Calculated properties

When V2O5 (Pmmn) is measured, the volume is 12.80 Å³/atom (292 K, diffraction). At the PBEsol level, B-V2O5 in C2/c shows a mean atomic volume of 10.1 Å3/atom. At the r²SCAN+rVV10 level, a freestanding sheet of Pb5SnSe6 in Amm2, No. 38 (2 layers) (remark: doubtful) shows a VBM depth below vacuum of 4.26 eV. According to r2SCAN, Sr5PtAg2 in P-1 has an electronic density of states near the Fermi level (within about 0.4 eV) of 0.566 states/eV per atom. According to HISS, a neutral Si-on-Sc antisite in ScMnRuSi2 in I-4m2 (25-atom cell) has an electronic density of states near the Fermi level (within about 0.4 eV) of 0.284 states/eV per atom, an electron spin polarization in an energy window around EF of 0.74 %, a total spin moment ms of the cell of 15.88 Bohr magnetons and a largest atomic spin magnetic moment of 3.730 Bohr magnetons. At the HISS level, a double perovskite La2ZnPtO6(010) slab (11.4 Å film) shows a calculated energy band gap of 2.65 eV. According to PBEsol, a neutral Ge antisite on the Sn site in SnSi3CGe3 in Pmm2, No. 25 (32-atom cell) has an electronic density of states near the Fermi level (within about 0.4 eV) of 0.180 states/eV per atom. At the r2SCAN level, an YSc2Pd3(110) slab in P4/mmm, No. 123 (9.4 Å film) shows an electronic density of states near the Fermi level (within about 0.2 eV) of 0.563 states/eV per atom. According to MACE-MPA-0 (machine-learned potential), YScO4 in Cm, No. 8 has an enthalpy of formation of -3.04 eV atom⁻¹. At the BLYP level, Sn on the Ga site in La4Ga2Al in R-3m, No. 166 (1 in 8) (remark: doubtful: it includes the strain energy of another functional's geometry) shows a substitutional energy of -0.25 eV. According to HSE06, Nb on the Bi site in rhombohedral Ba2BiTaO6 (1 in 4) (remark: doubtful: two programs disagree under PBEsol) has a largest atomic spin magnetic moment of 1.154 Bohr magnetons. At the HSE06 level, a neutral O vacancy (site 7 of 8) in HfTa2TiO8 in Cm (36-atom cell) (remark: doubtful: the average over energy may be far from the value at the Fermi level itself, and can even change the other way) shows an electronic density of states near the Fermi level (within about 0.4 eV) of 0.111 states/eV per atom. At the PBEsol level, a neutral vacant Al site in Ga3AlN2As2 in Pm, No. 6 (32-atom cell, from the pure elements) shows a formation enthalpy of 1.25 eV.